Computed values

According to DD-PBE0, rhombohedral F6FeLi in No. 148 has a largest local magnetic moment (spin contribution) of 2.745 μB.
According to PBEsol+U+SOC, rhombohedral NiO3Si in No. 148 has a largest local magnetic moment (spin contribution) of 1.754 μB and a maximum magnitude of the site-projected orbital moment of 0.172 μB.
At the LDA level, trigonal Ge2MnSeTe2 in No. 156 (remark: not the ground state) shows a largest local magnetic moment (spin contribution) of 4.231 μB, a GH of 32.23 GPa, a VRH Young's modulus of 82.06 GPa, a c11 of 106.4 GPa, a c12 of 38.29 GPa and a c13 of 40.95 GPa.
At the r²SCAN level, rhombohedral GdO2Sc in No. 166 (at 12 GPa) shows a largest local magnetic moment (spin contribution) of 6.901 μB.
At the PBEsol+U+SOC level, trigonal BaNiO8Si2Sr2 in No. 164 shows a largest local magnetic moment (spin contribution) of 1.833 μB and a maximum magnitude of the site-projected orbital moment of 0.192 μB.
According to PBEsol, monoclinic CrLa2MoO8 in No. 5 (+3% uniaxial strain along [001], other dimensions held) has a largest local magnetic moment (spin contribution) of 1.427 μB, a strain energy of 5.390 meV per atom and a stress along the uniaxial loading direction (positive for tension) of 4.171 GPa.
According to optB88-vdW+U, CoC2N2S2 in C2/m has a largest local magnetic moment (spin contribution) of 2.543 μB. Measurements on CoC2N2S2 (C2/m) find an ordered moment of 3.02 μB (for Co, 1.5 K, neutron powder diffraction).
At the HSE06+D3(BJ) level, ZrVBr6 in P-31m shows a largest local magnetic moment (spin contribution) of 2.569 μB.
According to HSE06, FePb3SeTe3 in R3m (remark: not the ground state) has a largest local magnetic moment (spin contribution) of 3.503 μB.
At the r²SCAN level, trigonal ErIn2N6Sc3 in No. 156 shows a largest local magnetic moment (spin contribution) of 2.931 μB.
At the HSE06 level, rhombohedral H6MnNa3 in No. 148 (-1.2% biaxial strain in the (11-20) plane) shows a largest local magnetic moment (spin contribution) of 1.727 μB, a strain energy of 0.410 meV per atom and a mean in-plane stress σ∥ (positive = tensile) of -0.831 GPa.
According to r²SCAN+SOC, cubic F6MnTi in No. 225 has a largest local magnetic moment (spin contribution) of 4.616 μB and a maximum magnitude of the site-projected orbital moment of 0.000 μB.